## tetragonal Ga₄Na in I4/mmm, #139, -3.6% biaxial strain in the (001) plane
DFT (PBEsol) results
remark: doubtful
volume: 19 Å³ per atom
experiment: unstrained Ga4Na (I4/mmm): volume = 19.96 Å³/atom (diffraction)

## Sc2AlN3 in Immm
HSE06 hybrid DFT results
calculated smallest direct gap: 2.917 eV

## matlockite-type BaFI in P4/nmm
DFT (PBEsol) results
remark: doubtful
hole mass (harmonic mean over directions): 0.855 m_e

## monoclinic VW₃S₄Te₄ in Pm, #6
r2SCAN+D3(BJ) results
mean distance from the V site to its 2 nearest neighbours: 2.294 Å